Computed values

tetragonal AuPt6Rh (P4/mmm, tetragonal), point defect Hg_Au, 1 in 4 by MACE-MPA-0 (machine-learned potential) → energy of substitution -0.01 eV
In6P4SbAs (C222) by SevenNet-0 (machine-learned potential) → Voigt–Reuss–Hill shear modulus 19.95 GPa, Young's modulus (Voigt–Reuss–Hill average) 52.51 GPa, highest Γ-point phonon frequency of the simulation cell 303.7 1/cm, mixing energy relative to In3P2As and In3P2Sb in the I-4m2 structure 4.483 meV atom⁻¹, VRH Poisson's ratio 0.316, Vickers hardness H_V from an empirical formula 3.012 GPa
InGa2Sn (P4/nmm) by DFT-r2SCAN (remark: doubtful) → DOS within ~0.2 eV of E_F 0.501 states/eV per atom
orthorhombic ordered Mg0.2Zn0.8O (Immm, orthorhombic), point defect Ni_Zn (site 2 of 2), 1 in 20 by DFT-HSE06 → theoretical largest eigenvalue gap in the neighborhood of the Fermi level 3.152 eV, theoretical E_LUMO − E_HOMO 3.152 eV, total magnetic moment per cell 2 μB, highest spin moment of any atom 1.737 μB; vs experiment: Mg0.2Zn0.8O (wurtzite, P63mc): band gap 3.58 eV (film, 300 K, UV-Vis transmittance and reflectance)